{"formula": "3R-silver indium oxide", "case": "(11-20) biaxial strain, ε = -1%", "xc": "DFT (PBEsol)", "E_strain [meV/atom]": 2.533, "⟨σ∥⟩ (tension positive) [GPa]": -2.619}
{"formula": "Ni2Co3", "sg": "I4/mmm", "xc": "DFT (PBEsol)", "heat of formation [eV atom⁻¹]": 0.0}
{"formula": "C4H6N2O4", "sg": "P-1", "case": "at 1 GPa", "xc": "r2SCAN+D3(BJ)", "cell volume per atom [Å3/atom]": 8, "measured": "C4H6N2O4 (P-1) at ambient pressure: volume = 9.08 Å³/atom (150 K, diffraction)"}
{"formula": "Bi2TeO6", "sg": "Cmce, No. 64", "xc": "DFT (PBEsol)", "onset of the high-absorption region (α ≥ 10/μm) [eV]": 2.599, "optical reflectivity at a wavelength of 589 nm [%]": 22.80, "n at 589 nm": 2.827, "imaginary part of the refractive index at 589 nm": 0.059, "n at 193 nm": 2.569, "imaginary part of the refractive index at 193 nm": 1.415}
{"formula": "α-strontium metasilicate", "case": "(010) biaxial strain, ε = -1.5%", "xc": "DFT-LDA", "theoretical Eg (direct) [eV]": 4.736}
{"formula": "YSO", "sg": "P1, No. 1", "xc": "HSE06 hybrid DFT", "remark": "doubtful: it includes the strain energy of another functional's geometry", "heat of formation [eV atom⁻¹]": -2.6}
{"formula": "Ti3Pt2NiSi3", "sg": "P3m1, No. 156", "case": "under uniaxial strain of +1% in the [11-20] direction", "xc": "AK13", "harmonic average of the effective mass of holes over crystal directions [m_e]": 0.992}
{"formula": "V4HfSiN2", "sg": "P-6m2, No. 187", "xc": "HSE12s", "theoretical band gap Eg [eV]": 0.0}
{"formula": "MgCdZnHgTe4", "sg": "Pmm2", "case": "+1% uniaxial strain along [010]", "xc": "DFT (PBEsol)", "theoretical band gap Eg [eV]": 0.7}
{"formula": "Ga3Al2N4As", "sg": "Cm, No. 8", "xc": "DFT (PBEsol)", "theoretical band gap Eg [eV]": 0.0}
{"formula": "LaCo3CuC", "sg": "P6/mmm, No. 191", "xc": "AM05", "density of electronic states g(E) within roughly 0.4 eV on either side of the Fermi level [states/eV per atom]": 1.018}
{"formula": "Y5AgSe8", "sg": "I-4", "xc": "WC", "theoretical band gap Eg [eV]": 1.5}
{"formula": "In3Al2GaN5P", "sg": "Cm, No. 8", "xc": "r2SCAN meta-GGA", "average distance from the P site to its 4 nearest neighbors [angstrom]": 2.337}
{"formula": "TaVMo", "sg": "Imma, No. 74", "case": "+1.2% shear, axes [010] and [001]", "xc": "HSE06 hybrid DFT", "density of electronic states g(E) within roughly 0.2 eV on either side of the Fermi level [states/eV per atom]": 0.363, "E_strain [meV/atom]": 0.636, "shear stress τ [GPa]": 1.074}
{"formula": "BaSrCuAsO", "sg": "Cm", "xc": "DFT (PBEsol)", "harmonic average of the effective mass of holes over crystal directions [m_e]": 0.311, "Voigt–Reuss–Hill shear modulus [GPa]": 32.35, "VRH-averaged elastic modulus E [GPa]": 81.48, "highest Γ-point phonon frequency of the simulation cell [cm^-1]": 415.1, "νH": 0.259, "longitudinal sound velocity vl (polycrystalline) [km/s]": 4.186}
{"formula": "Fe4Ni3Pt2", "sg": "Imm2, No. 44", "xc": "DFT (PBEsol)", "cell volume per atom [Å3/atom]": 12}
{"formula": "Y5CSe4", "sg": "I4/m, No. 87", "xc": "SevenNet-0 (machine-learned potential)", "remark": "without LO-TO splitting", "top zone-centre optical mode [cm^-1]": 381}
{"formula": "Hf2TiTe6", "sg": "C2/m, No. 12", "xc": "MACE-MPA-0 (machine-learned potential)", "remark": "doubtful: it includes the strain energy of another functional's geometry", "heat of formation [eV atom⁻¹]": -0.8}
{"formula": "NbAu6Ag", "sg": "C2/m, No. 12", "xc": "r2SCAN meta-GGA", "heat of formation [eV atom⁻¹]": -0.1}
{"formula": "IrCuO4", "sg": "Cmmm, No. 65", "xc": "r2SCAN+rVV10", "heat of formation [eV atom⁻¹]": -0.8}
{"formula": "BiBr2I", "sg": "C2/m, No. 12", "xc": "vdW-DF", "electron band mass [m_e]": 0.75}
{"formula": "In2O2Te", "sg": "I4/mmm, No. 139", "case": "cell parameters taken from Bi2O2Te", "xc": "DFT (PBEsol)", "average nearest-neighbor distance ⟨dNN⟩ [angstrom]": 2.488, "average distance from the In site to its 4 nearest neighbors [angstrom]": 2.227}
{"formula": "AlB2N3", "sg": "C2/m, No. 12", "case": "under 1.5 GPa pressure", "xc": "vdW-DF", "remark": "doubtful", "harmonic average of the effective mass of holes over crystal directions [m_e]": 1.076}
{"formula": "VIr4Si5", "sg": "P3m1", "xc": "MACE-MPA-0 (machine-learned potential)", "softest optical mode frequency at q = 0 (negative if unstable) [cm^-1]": 48.15}